Cr6AlP (Pm-3)
functional: SevenNet-l3i5 (machine-learned potential)
remark: without LO-TO splitting
maximum zone-center phonon frequency (no LO-TO splitting): 414 cm^-1

face-centered cubic Ni
functional: DFT-PBEsol
remark: doubtful
bulk elastic modulus: 227 GPa
measured: bulk modulus 186 GPa (fcc)

uranium germanide UGe₂ (Cmmm)
functional: DFT-PBEsol
unit-cell edge length a: 4.040 angstrom
unit-cell edge length b: 13.62 angstrom
c-axis lattice parameter: 4.177 angstrom
D_calc: 11.07 g/cm3
mean NN distance: 2.855 angstrom
shortest U–neighbor distance in the first coordination shell: 2.868 angstrom
measured: a = 3.997, b = 15.039, c = 4.087 Å (on the paper's own axes)

Ti2Co2SiGe (Pm), Pm order with 58% unlike pairs
functional: DFT-PBEsol
theoretical energy gap: 0.00 eV

silver indium selenide AgInSe₂ (P4₂/m), uniaxial strain ∥ [100]: +1%
functional: HLE17
harmonic mean of the directional hole effective masses: 1.757 m0

tungsten titanium oxide W₂TiO₆ (P6̄m2)
functional: DFT (LDA)
remark: doubtful: it includes the strain energy of another functional's geometry
formation energy per atom: -2.48 eV/atom

niobium chromium nitride Nb₃CrN₃ (Immm)
functional: DFT (r2SCAN)
volume: 11.3 Å3/atom

hafnium titanium chromium nitride Hf₂TiCrN₄ (Pmm2)
functional: SevenNet-l3i5 (machine-learned potential)
volume: 10.7 Å3/atom

Ru3Al2Si (Cmmm)
functional: MACE-MPA-0 (machine-learned potential)
bulk elastic modulus: 220 GPa

RhCo₆ intermetallic (C2/m), (001) in-plane biaxial strain of +1.5%
functional: DFT-PBEsol
net magnetization: 1.51 Bohr magnetons per atom

Co₁₀CuRu intermetallic (Cm)
functional: DFT-PBEsol
formation energy per atom: 0.09 eV/atom

Pu2O2Te (P-3m1)
functional: MACE-MPA-0 (machine-learned potential)
arithmetic mean of the Voigt and Reuss shear moduli: 44.01 GPa
VRH-averaged elastic modulus E: 113.7 GPa
C11: 139.2 GPa
C12: 68.99 GPa
C13: 61.89 GPa
C33: 152.0 GPa